Calculated properties

Calculations on Na₂ZnSi₅ (I4̄2d, No. 122) with PBE yield a cell volume per atom of 19.3 Å³/atom.

Calculations on Cu₂Te₃ (P3̄m1, No. 164) with r²SCAN+rVV10 yield an E_form of 0.11 eV per atom.

Calculations on Be₂TiO₄ (I4̄2d, No. 122) with HSE06 yield a calculated Eg^dir of 4.47 eV.

Calculations on niobium dioxide chloride (NbO₂Cl) (P2₁/m, No. 11) with r²SCAN+rVV10 yield a DOS effective mass of electrons mde of 1.08 m0, an effective electron mass mn* in the direction of lowest mass of 0.53 m0, a m*e along the heaviest axis of 6.74 m0, a splitting between the lowest and next conduction bands at the conduction band minimum of 0.29 eV, a valence-band DOS effective mass of 5.57 m0 and a lowest hole effective mass in any crystal direction of 2.15 m0.

Calculations on LiInTiS4 (Imma) with r²SCAN, of the electrons alone, at long wavelengths yield a refr. index of 3.004 and a birefringence magnitude of 0.827.

Calculations on L12 NbRu3 (Pm-3m) with phonons alone in PBEsol, at 300 K yield an electron mean free path at 300 K of 5.1 nm.

Calculations on SrAuGe (P6̄m2, No. 187) with r2SCAN yield a theoretical density of 7.82 g/cm^3, an energy above the convex hull of competing phases of -1 meV per atom, an E_coh per atom of 3.78 eV per atom and a DOS at the Fermi level of 0.48 per eV per atom.

Calculations on cubic indium(III) phosphide (F4̄3m, No. 216) with an independent-particle absorption spectrum (r²SCAN+rVV10, shifted to G0W0's gap) yield a refractive-index anisotropy at 1064 nm of 0.000, a refractive index at 1064 nm of 3.15 and a calculated optical absorption edge minus bandgap of 0.04 eV. In experiments on it, the refractive index is 3.45 (zincblende, 298 K).

With r2SCAN, we obtain for BeO (P63/mmc) a cell volume per atom of 8.4 Å³/atom. Experimentally, BeO (P63mc) has a volume of 6.90 Å³/atom (diffraction).

Calculations on Pd3PbBi (P-6m2) with r²SCAN+rVV10 yield a total magnetic moment per atom of 0.00 Bohr magnetons per atom.

With the Bethe-Salpeter equation for an X-ray absorption spectrum (on r²SCAN's bands), we obtain for (HF)₄(NO₂F) (P1, No. 1) a σ_abs at the first N K-edge XAS peak (BSE) of 7.668 Mb.

Calculations on YPd₂Ge₂ (I4/mmm, No. 139) with r2SCAN yield a theoretical density of 8.15 g/cm^3, an energy above the convex hull of competing phases of -22 meV per atom, an E_coh per atom of 4.85 eV per atom and a DOS at the Fermi level of 0.47 per eV per atom.

With r²SCAN+rVV10, we obtain for ScIn₂Cl₄F (P4/mmm, No. 123) a calculated EP at the smallest direct gap of 3.30 eV.

Calculations on KNaAu₂Te₂ (Ibam, No. 72) with HSE06 yield a calculated Eg of 2.38 eV.

With r²SCAN+rVV10, harmonic, we obtain for NaAuTe (P6₃/mmc, No. 194) (element: Na) a r2SCAN-calculated lowest optical vibrational frequency at Γ (minus sign for imaginary modes) of -13 cm-1, a highest q = 0 phonon frequency from the analytic part of the r2SCAN dynamical matrix of 168 cm-1, a r2SCAN frequency of the softest cell-doubling mode (imaginary shown as negative) of 17 cm-1, a phonon ω_min (r2SCAN, negative if imaginary, else 0) of -13 cm-1 and a phonon cutoff frequency from r2SCAN of 174 cm-1.

Calculations on ThReSi₃ (I4mm, No. 107) with r²SCAN+rVV10 yield a theoretical density of 9.13 g/cm^3, an E_coh per atom of 6.27 eV per atom and a DOS at the Fermi level of 0.465 per eV per atom.